PBEsol run on RbBiO2 in C2/c finished: volume = 21.0 Å3/atom
rev-vdW-DF2 run on trigonal ordered MoS₁.₅Se₀.₅ in #156 finished: volume = 18.5 Å3/atom
GFN1-xTB (tight binding) run on rock-salt titanium mononitride, biaxial ε∥ = +2%, (111) plane finished: volume = 9.4 Å3/atom [experiment: unstrained TiN (Fm-3m): volume = 9.49 Å³/atom (diffraction)]
LDA run on orthorhombic Sc₂NiBi in #38 finished: volume = 19.7 Å3/atom
Hartree-Fock run on cubic Cs₂NaMoF₆ in #225 finished: volume = 18.8 Å3/atom
r2SCAN run on rhombohedral SrMgTe₂ in #166 finished: volume = 31.7 Å3/atom
LDA run on ScNi5 in F-43m finished: volume = 11.5 Å3/atom [experiment: ScNi5 (P6/mmm): volume = 12.34 Å³/atom (diffraction)]
LDA run on trigonal Y₃AuZn₂ in #164 finished: volume = 21.3 Å3/atom
HSE06 run on rhombohedral Pb₄MgS₅ in #166 finished: volume = 24.7 Å3/atom
PET-MAD-S 1.6 (machine-learned potential) run on rhombohedral K₄CdAs₂ in #166, at p = 6 GPa finished: volume = 30.4 Å3/atom [experiment: K4CdAs2 (R-3m) at ambient pressure: volume = 38.42 Å³/atom (diffraction)]
r2SCAN+rVV10 run on rhombohedral Ge₂BiSbSe₅ in #160 finished: volume = 26.1 Å3/atom
r2SCAN+rVV10 run on cubic ordered Mg₀.₂₅Cd₀.₇₅Se in #215 finished: volume = 27.8 Å3/atom